Simulation summary

Ga3Al2P4N (space group R3m) was studied in PBEsol, where its K0 equals 92 GPa.
trigonal PbCaSO6 (space group P312) was studied in r2SCAN (remark: without LO-TO splitting), where its maximum zone-center phonon frequency (no LO-TO splitting) equals 712 cm^-1.
cubic HfCo2Sc (space group Fm-3m) was studied in v2-sregTM, where its calculated band gap equals 0.00 eV.
Within r²SCAN+rVV10, trigonal Sn2HfS2Se4 (space group P3m1) is found to have an a-axis lattice constant of 3.752 Å, a lattice constant c of 18.42 Å, a density ρ of 5.885 g/cm³ and an average distance from each atom to its closest neighbor of 2.640 Å.
tetragonal Pd3Co (space group I4/mmm) was studied in HSE06, where its density of states within about 0.2 eV of the Fermi energy equals 0.393 states/eV per atom, its DOS spin polarization near EF equals -38.79 % and its maximum site-projected spin moment equals 2.690 μ_B. In experiments on Pd3Co (phase not stated), the ordered moment is 2 μB (for Co, neutron diffraction).
tetragonal Pt2NbMg (space group P4/mmm) was studied in r2SCAN, where its formation energy per atom equals -0.81 eV/atom.
Within r2SCAN, tetragonal ZnAgHf4 (space group P4/mmm) is found to have a density ρ of 12.29 g/cm³, an average distance from each atom to its closest neighbor of 2.945 Å, an a-axis lattice constant of 3.220 Å, a lattice constant c of 11.56 Å and an average nearest-neighbor distance at the 12-coordinate Hf site of 3.076 Å.
Within PBEsol, orthorhombic Be3HgSTe3 (space group Amm2) is found to have a formation energy per atom of -0.37 eV/atom.
tetragonal GaPd2AgSr (space group I-4m2) was studied in rVV10, where its average volume per atom equals 22.0 A^3/atom.
magnetite (ferrosoferric oxide) (space group Fd-3m) (+1.5% uniaxial strain along [001]) was studied in PBEsol (remark: doubtful; without LO-TO splitting), where its maximum zone-center phonon frequency (no LO-TO splitting) equals 623 cm^-1. As measured, unstrained Fe3O4 (magnetite (inverse spinel), Fd-3m) has a highest zone-centre phonon of 667 cm⁻¹ (micro-Raman).
Within HSE06, rhombohedral VTa2WC3 (space group R3m) is found to have a density of states within about 0.2 eV of the Fermi energy of 0.311 states/eV per atom.
Within r2SCAN, hexagonal PtTi6As2 (space group P-62m) is found to have a formation energy per atom of -0.87 eV/atom.
orthorhombic GaMg2Ge (space group Amm2) was studied in PBEsol, where its formation energy per atom equals -0.18 eV/atom.
hexagonal CdCaAsH (space group P63mc) was studied in PBEsol+D3(BJ)-ATM, where its formation energy per atom equals -0.61 eV/atom.
Within PET-MAD-S 1.6 (machine-learned potential), tetragonal GaZnHf4 (space group I422) is found to have a lowest q = 0 optical phonon frequency ν_opt (minus sign if imaginary) of 83.89 cm^-1.
A15 SnMo3 was studied in LDA, where its average volume per atom equals 15.9 A^3/atom.
tetragonal copper zinc tin sulfide (Cu2ZnSnS4) (space group I-4) (+3% uniaxial strain along [001]) was studied in r²SCAN+SOC, where its average volume per atom equals 20.0 A^3/atom. In experiments on unstrained Cu2ZnSnS4 (I-4), the volume is 20.02 Å³/atom (293 K, diffraction).
rhombohedral AgAuCl6 (space group R-3) (-1.5% biaxial strain in the (0001) plane, other dimensions held) was studied in r2SCAN, where its calculated smallest direct gap equals 0.530 eV.
monoclinic HfLaSrBaO6 (space group Cm) was studied in LDA (remark: doubtful: it includes the strain energy of another functional's geometry), where its formation energy per atom equals -3.36 eV/atom.
Within PET-OMat-S (machine-learned potential), tetragonal CuPtMg4 (space group I422) is found to have an average volume per atom of 18.4 A^3/atom.
Within PET-OMat-S (machine-learned potential), rhombohedral ordered AlAs0.2Sb0.8 (space group R3m) (+2% uniaxial strain along [1-100]) (remark: without LO-TO splitting) is found to have a maximum zone-center phonon frequency (no LO-TO splitting) of 346 cm^-1.
Within r²SCAN+rVV10, 1T-niobium ditelluride (space group P-3m1) (+2.25% uniaxial strain along [11-20]) is found to have a calculated band gap of 0.00 eV. In the lab, unstrained NbTe2 (phase not stated) shows a band gap of 0 eV (metallic, no gap).
Within optPBE-vdW, orthorhombic ZnCdSSe (space group Pmm2) (-1.2% biaxial strain in the (001) plane) is found to have an average volume per atom of 24.8 A^3/atom.
Within HSE06, A15 Cr3Ge is found to have a density of states within about 0.2 eV of the Fermi energy of 0.535 states/eV per atom.
KNaAsH (space group P3m1) (on the lattice of KNaPH) was studied in HISS, where its lowest q = 0 optical phonon frequency ν_opt (minus sign if imaginary) equals 65.94 cm^-1.
Within LDA, tetragonal ScYS2 (space group P4/mmm) is found to have an average volume per atom of 18.5 A^3/atom.
Within HSE06, TaCoNi (space group Imma) is found to have a K0 of 256 GPa.
cubic CuNiTe (space group F-43m) (at 20 GPa) was studied in HSE06, where its calculated band gap equals 0.00 eV.
tetragonal Au6PdCa (space group I4/mmm) was studied in HSEsol, where its average volume per atom equals 17.4 A^3/atom.
Within r2SCAN, trigonal Al3In3Sb2As4 (space group P3m1) is found to have a calculated smallest direct gap of 0.544 eV.
LaCo2Al (space group R-3m) was studied in mBEEF, where its net magnetic moment μ equals 0.75 μB per atom.
orthorhombic Sn3Co6MnZr2 (space group Immm) was studied in r2SCAN, where its density ρ equals 8.932 g/cm³, its average distance from each atom to its closest neighbor equals 2.635 Å, its a-axis lattice constant equals 4.367 Å, its b equals 6.163 Å, its lattice constant c equals 13.08 Å and its average nearest-neighbor distance at the 8-coordinate Mn site equals 2.626 Å.